Computed values

Task: estimate the HSEsol result for ordered In0.2Al0.8Sb (I-4) (at the lattice parameters of GaAl4Sb5).
Answer: calculated lowest direct bandgap 2.072 eV

Q: What does DFT-PBEsol give for CuMgBaAs2 (I-4m2)?
A: The lowest optical-branch frequency at the BZ center (negative for an imaginary mode) is 85.86 cm-1.

Q: What does HISS give for ReK2RbO4 (I-4) (10 GPa)?
A: The calculated lowest direct bandgap is 4.492 eV.

Task: estimate the DFT (LDA) result for PtV3Hf2 (R-3m) (remark: doubtful: it includes the strain energy of another functional's geometry).
Answer: ΔE_f -0.44 eV atom⁻¹

Task: estimate the DFT-HSE06 result for Fe2Ga2S5 (P-3m1) (+2.4% uniaxial strain along [11-20], other dimensions held) (remark: not the ground state).
Answer: magnetization M 0.89 μ_B/atom

Q: What does LAK give for LaB2C2 (I4/mcm)?
A: The calculated bandgap is 0.00 eV.

Q: What does DFT-HSE06 give for Zn4CdSe2Te3 (R3m) (ε_[1-100] = -2%, uniaxial)?
A: The calculated bandgap is 1.01 eV.

Q: What does DFT (LDA) give for SnCuMgLi (F-43m)?
A: The calculated bandgap is 0.00 eV.

Task: estimate the DFT-HSE06 result for Co2RhAl (P4/mmm).
Answer: magnetization M 1.00 μ_B/atom

Q: What does DFT-PBEsol give for MgCaSe2 (P4/mmm)?
A: The lowest optical-branch frequency at the BZ center (negative for an imaginary mode) is 72.27 cm-1, the average high-frequency dielectric constant is 6.619, the isotropic average of the lattice thermal conductivity tensor at room temperature is 3.789 W/(m K), the lattice thermal conductivity κ_⊥ (normal to c) at room temperature is 3.948 W/(m K), the κ_L along the c axis at room temperature is 3.472 W/(m K) and the directionally averaged lattice thermal conductivity at room temperature without isotope scattering is 3.855 W/(m K).

Task: estimate the DFT-r2SCAN result for CrHf4 (I4/m) (remark: without LO-TO splitting).
Answer: ω_max(Γ) 227 cm-1

Task: estimate the DFT-HSE06 result for La3Zn3SiGe2 (R32).
Answer: incompressibility 76 GPa

Task: estimate the DFT (LDA) result for Ge7C (Amm2).
Answer: volume per atom 19.0 Å³/atom

Q: What does BLYP give for scheelite-type HfGeO4?
A: The volume per atom is 11.0 Å³/atom.
Experiment gives HfGeO4 (I41/a) a volume of 10.34 Å³/atom (diffraction).

Task: estimate the DFT-HSE06 result for MgBaPO4F (C2/c) (remark: doubtful).
Answer: hole effective mass (harmonic mean over directions) 2.247 mₑ

Q: What does DFT-PBEsol give for Mg2CuGaSe4 (I-42m) (+0.8% uniaxial strain along [110]) (remark: doubtful)?
A: The static relative permittivity is 9.8.